Calculated properties

[PBEsol] cubic perovskite PbCsF3, +1% uniaxial strain along [001]: cell volume per atom = 22 Å³/atom [lab value: unstrained PbCsF3 (Pm-3m): volume 21.77 Å³/atom (diffraction)]
[GFN1-xTB (tight binding)] AlGa3PAs3 (space group R3m): cell volume per atom = 23 Å³/atom